CuGe2SSe2 in Imm2 by DFT (r2SCAN) -> cell volume per atom 18.9 Å³ per atom
PbNbNO2 in P4/mmm, at 3 GPa by DFT (PBEsol) -> cell volume per atom 13.0 Å³ per atom
V7Mo2 in C2/m, at 2 GPa by DFT (PBEsol) -> cell volume per atom 13.3 Å³ per atom
Sn5Se6 in R-3m, biaxially strained by -1% in the (0001) plane by r²SCAN+rVV10 -> cell volume per atom 26.4 Å³ per atom
Mn4P3 in C2/m, at p = 12 GPa by DFT (r2SCAN) -> cell volume per atom 11.6 Å³ per atom
cubic zinc telluride by HISS -> cell volume per atom 28.5 Å³ per atom [expt.: volume 28.22 Å³/atom (diffraction)]
Ba6Zn5O15 in R32 by DFT (PBEsol) -> cell volume per atom 14.4 Å³ per atom
TiIr in P4/mmm, +0.8% uniaxial strain along [110] by r²SCAN+rVV10 -> cell volume per atom 14.9 Å³ per atom [expt.: unstrained TiIr (P4/mmm): volume 15.21 Å³/atom (diffraction)]